Simulation summary

Task: estimate the DFT (r2SCAN) result for Ca₃V₂N₅ (space group #139).
Answer: highest magnetic moment on any atom 0.26 μB, saturation magnetization 0.00 T, absolute value of the spin polarization at E_F 0.0 % and energy change from FM to the most stable non-FM ordering -18 meV per magnetic atom

Q: What does PBE disordered spins, mean field give for LiFeAs (space group Pnma) (transition: Néel)?
A: The MFA antiferromagnetic ordering temperature T_N from disordered magnetic moments is 566 K.

Task: estimate the r2SCAN+U result for Rb2NaNiF6 (space group Fm-3m).
Answer: cell volume per atom 14.7 Å³/atom

Task: estimate the DFT (r2SCAN) result for Rh₂BeGe (space group #225).
Answer: total magnetic moment per atom 0.00 μB/atom

Task: estimate the r2SCAN+U result for Fe₂O₃ (space group #152).
Answer: ρ_calc 3.65 g/cm^3 and energy above the lowest-energy combination of other phases 162 meV per atom
Experimentally, Fe2O3 (haematite, R-3c) has a density of 5.2 g/cm³.

Q: What does DFT (r2SCAN) give for AcAlSi₂ (space group #164)?
A: The E_f is -0.49 eV atom⁻¹.

Q: What does hybrid DFT (HSE06) give for Na₄LiTlSe₄ (space group #23)?
A: The cell volume per atom is 25.8 Å³/atom.

Q: What does r2SCAN+rVV10 give for elpasolite Cs₂NaGdBr₆?
A: The upper limit of the electrochemical stability window vs. Na is 3.65 V, the reduction limit V_red (vs. Na) is 0.59 V, the Na capacity of the first oxidation step is 29 mAh/g, the Na capacity of the first reduction step is 87 mAh/g and the ESW width vs Na is 3.07 V.

Task: estimate the r2SCAN+D3 result for BiSeCl (space group #62).
Answer: ρ_calc 6.39 g/cm^3 and energy above the lowest-energy combination of other phases 6 meV per atom

Task: estimate the r2SCAN+rVV10 result for TiTaTe₄ (space group #10).
Answer: E_f -0.61 eV atom⁻¹

Q: What does DFT (r2SCAN) give for Li₅CN₃ (space group #155)?
A: The cell volume per atom is 8.6 Å³/atom.

Task: estimate the r2SCAN+rVV10 result for SrIn₂Se₄ (space group #97).
Answer: E_f -1.16 eV atom⁻¹

Task: estimate the DFT (r2SCAN) result for MnNi₃Be₂ (space group #123).
Answer: E_f -0.40 eV atom⁻¹

Task: estimate the DFT (r2SCAN) result for NaRhGeO₄ (space group #11).
Answer: E_f -1.58 eV atom⁻¹

Task: estimate the r2SCAN+rVV10 result for K2PtBr6 (space group P21/c).
Answer: cell volume per atom 29.5 Å³/atom
In the lab, K2PtBr6 (Fm-3m) shows a volume of 30.80 Å³/atom (diffraction).

Q: What does r2SCAN+U give for Sr2CoMoO6 (space group P21/c)?
A: The highest magnetic moment on any atom is 2.61 μB, the saturation magnetization is 0.00 T and the energy change from FM to the most stable non-FM ordering is -12 meV per magnetic atom.